DFT results

Task: estimate the GGA-PBEsol result for In2AlSb3 (P3m1).
Answer: volume 32.8 Å³/atom

Task: estimate the GGA-PBE result for CsCl-type iron monoaluminide (-2% biaxial strain in the (001) plane).
Answer: volume 11.8 Å³/atom
Measurements on unstrained FeAl (Pm-3m) find a volume of 12.32 Å³/atom (diffraction).

Q: What does MACE-MPA-0 (machine-learned potential) give for SrSc2PbO6 (P4/mmm) (at 9 GPa)?
A: The volume is 13.2 Å³/atom.

Task: estimate the PET-OMat-S (machine-learned potential) result for Si8C3Ge5 (Pm).
Answer: volume 17.5 Å³/atom